Simulation summary

CsFeS2 (Immm, no. 71), uniaxial strain ∥ [010]: +1% by r2SCAN meta-GGA => lattice constant a 5.459 Å, lattice constant b 7.271 Å, lattice constant c 12.03 Å, density 3.518 g/cm³, mean distance to the nearest neighbour 2.549 Å, shortest distance from S to its first shell of neighbours 2.229 Å [lab value: CsFeS2 (Immm): a = 5.42, b = 7.13, c = 11.92 Å (diffraction, on the paper's own axes); unstrained CsFeS2 (Immm): density 3.64 g/cm³ (X-ray density, X-ray diffraction)]
In4Al2P3As3 (Pmm2, no. 25) by DFT (PBEsol) => lattice constant a 4.124 Å, lattice constant b 4.141 Å, lattice constant c 17.50 Å, density 4.615 g/cm³, mean distance to the nearest neighbour 2.497 Å, shortest distance from P to its first shell of neighbours 2.412 Å